First-principles data

Crystal, Symmetry, System, Functional, Remark, Result, observed
NaCl-type SrSe, -, under 2 GPa, PET-MAD-S 1.6+D3(BJ) (machine-learned potential), -, V/N 29.1 Å3/atom, SrSe (Fm-3m) at ambient pressure: volume 30.23 Å³/atom (diffraction)
ZrHfO4, Cmmm, -, GW (G0W0@PBE), -, theoretical smallest valence-to-conduction band gap at the same k-point 5.274 eV, -
SiGe, Imm2, -, PET-OMat-S (machine-learned potential), -, polycrystalline shear modulus in the Voigt-Reuss-Hill approximation 52.99 GPa; Young's modulus E in the Hill approximation 127.7 GPa, -
NbPtSe4, P21/m, -, rev-vdW-DF2, -, density of states within about 0.4 eV of the Fermi energy 0.414 states/eV per atom, -
ZrTiO4, P-4m2, at 10 GPa, rigid-ion Morse (force field), -, V/N 10.4 Å3/atom, -
HfSn3O8, Pmmm, under 1.5 GPa, r²SCAN, -, directional harmonic mean hole mass ⟨1/mh*⟩⁻¹ 0.959 m₀, -
WMo2ReS8, P3m1, -, r²SCAN, -, density of states within about 0.4 eV of the Fermi energy 0.191 states/eV per atom; electron spin polarization in an energy window around EF 56.19 %; maximum site-projected spin moment 0.623 μ_B, -
CaNi3Pt4O12, Im-3, -, PBE+U, -, lattice parameter a 7.611 Å, -
Pd2Cu3, P4/mmm, [110]–[001] shear strain: +1.12%, LDA, -, E_strained − E_unstrained 0.567 meV per atom; shear stress τ 1.293 GPa, -
MoSeTe, -, 2D form, revPBE, -, me* 0.60 m₀, -
CoAgCuAl, I-4m2, -, PBE, -, theoretical E_gap 0.00 eV, -
SnSiO4, Cmmm, -, PBE, -, V/N 10.2 Å3/atom, -
Ga7AlN8, Cm, -0.5% uniaxial strain along [010], PBE, -, me* 0.18 m₀, -
LaAgSTe, P21/c, (010) in-plane biaxial strain of -0.8%, PBE, -, longest La–neighbour distance in the first coordination sphere 3.026 Å; strain along the (010) plane normal 0.692 %, -
ZnSiN2, R3m, -, MACE-MPA-0 (machine-learned potential), -, V/N 10.9 Å3/atom, -
ZrTi3Nb2N6, P4/mmm, +4.5% [100] uniaxial strain, r²SCAN, -, density of states within about 0.4 eV of the Fermi energy 0.454 states/eV per atom; E_strained − E_unstrained 24.52 meV per atom; uniaxial stress (tension positive) 16.57 GPa, -
ZrS2, P-3m1, -, CHGNet 0.3.0+D3(BJ) (machine-learned potential), without LO-TO splitting, highest optical phonon frequency at Γ 313 cm-1, "highest zone-centre phonon 332.7 cm⁻¹ (1T trigonal (phase I), powder, Raman scattering)"
RbGeI3, Pm-3m, -, PBEsol, doubtful: the gap is so narrow that the bands may be inverted, directional harmonic mean hole mass ⟨1/mh*⟩⁻¹ 0.022 m₀, -
Co2PdPtNi2, P3m1, +1.6% [0001] uniaxial strain, PBEsol, -, mean transverse normal strain -0.362 %, -
K4CuAgP2, C2/m, (100) in-plane biaxial strain of +1%, PBE, -, me* 0.40 m₀, -
WNbCSi, R3m, -, r²SCAN, -, E_f -0.14 eV atom⁻¹, -
HfAl, P4/mmm, -, PBEsol, -, crystal density 9.335 g/cm3; average nearest-neighbor distance ⟨dNN⟩ 2.948 Å, "HfAl (Bf type, Cmcm): density 9.07 g/cm³ (powder, X-ray density from cell)"
CdS, P63/mmc, -, r2SCAN+D3(BJ), -, V/N 20.3 Å3/atom, CdS (F-43m): volume 24.81 Å³/atom (diffraction)
Cd2SeSO8, Pm, -1% biaxial strain in the (001) plane, PBE, -, V/N 13.6 Å3/atom, -
Mg3ZnSi4P8, P1, -, PBEsol, -, crystal density 2.546 g/cm3; average nearest-neighbor distance ⟨dNN⟩ 2.299 Å; lattice parameter a 6.295 Å; lattice parameter b 6.539 Å; cell parameter along the c axis 7.897 Å; mean bond length between the P site and its 2 nearest neighbours 2.252 Å, -
InGa3TeSe3, P3m1, (0001) in-plane biaxial strain of +3%, PBE+D3(BJ), -, V/N 27.9 Å3/atom, -
HfZrBr4Cl4, P2, -, PBE+D3(BJ), doubtful, directional harmonic mean hole mass ⟨1/mh*⟩⁻¹ 1.612 m₀, -
WMoS4, P-6m2, -2% biaxial strain in the (0001) plane, GFN1-xTB (tight binding), doubtful: it relaxed to a cell whose proportions differ from the given one's by over 8%, minimum optical phonon frequency ω_min at the Γ point (imaginary modes negative) 24.31 cm-1, -
NbWTe3S, -, "sheet, on the lattice of NbWSe3S", HSE03, doubtful: this k-mesh is coarse for a metal, work function φ 4.85 eV, -
GaInSb2, P3m1, -, PET-MAD-S 1.6 (machine-learned potential), -, V/N 32.0 Å3/atom, -
InAl4P5, R3m, -, PET-OMAD-S (machine-learned potential), -, polycrystalline shear modulus in the Voigt-Reuss-Hill approximation 38.78 GPa; Young's modulus E in the Hill approximation 99.88 GPa; single-crystal elastic constant C11 137.4 GPa; single-crystal elastic constant C12 52.63 GPa; single-crystal elastic constant C13 43.87 GPa; single-crystal elastic constant C33 150.8 GPa, -
Na9Ga4, Cmcm, (001) in-plane biaxial strain of +1%, r²SCAN, -, E_strained − E_unstrained 0.737 meV per atom; mean in-plane stress (negative in compression) 0.465 GPa, -